First-principles data

DFT-r2SCAN gives hexagonal intermetallic Mg$_4$IrPdIn$_2$ in P-6m2 a calculated VBM–CBM gap of 0.0 eV.

DFT (LDA) gives a (100) slab of tetragonal neptunium palladium silicide NpPd$_2$Si$_2$ in I4/mmm (d$_{slab}$ = 4.0 Å) (remark: not the ground state) a calculated VBM–CBM gap of 0.0 eV.

Experimentally, bulk HfNi2Al (Heusler, Fm-3m) has a band gap of 0 eV (a metal, no gap). HSE12s+SOC predicts that a (110) slab of Heusler HfNi$_2$Al in Fm-3m (d$_{slab}$ = 4.3 Å) has a calculated VBM–CBM gap of 0.0 eV.

As measured, bulk UBi2 (P4/nmm) has a band gap of 0 eV (a metal, no gap). DFT-PBEsol predicts that a (001) slab of tetragonal intermetallic UBi$_2$ in P4/nmm (d$_{slab}$ = 8.8 Å) (remark: not the ground state) has a calculated VBM–CBM gap of 0.0 eV.

HSEsol+SOC gives a (11-20) slab of rhombohedral intermetallic BaPt$_3$ in R-3m (d$_{slab}$ = 6.8 Å) a calculated VBM–CBM gap of 0.0 eV.

r2SCAN+D4 predicts that tetragonal intermetallic AgCuAl$_3$ in I4mm has a calculated VBM–CBM gap of 0.0 eV.

DFT (LDA) predicts that trigonal iridium cobalt lead oxide IrCoPbO$_6$ in P-31m has a calculated VBM–CBM gap of 0.0 eV.

DFT (LDA) predicts that a (11-20) slab of rhombohedral ordered In$_{0.6}$Ga$_{0.4}$As$_{0.4}$Sb$_{0.6}$ in R3m (d$_{slab}$ = 6.6 Å) has a calculated VBM–CBM gap of 0.3 eV.

HSE12s gives a (101) slab of tetragonal LaRhAsF in P4/nmm (d$_{slab}$ = 10.9 Å) a calculated VBM–CBM gap of 0.0 eV.

optB86b-vdW gives orthorhombic intermetallic Sc$_3$FeAg$_2$ in Cmmm a calculated VBM–CBM gap of 0.0 eV.

DFT-PBEsol gives a (100) slab of CaC2-type BaO$_2$ (d$_{slab}$ = 3.8 Å) a calculated VBM–CBM gap of 2.6 eV.

DFT-r2SCAN gives a (11-20) slab of rhombohedral CdIn$_4$Sb$_4$S in R3m (d$_{slab}$ = 9.1 Å) a calculated VBM–CBM gap of 1.2 eV.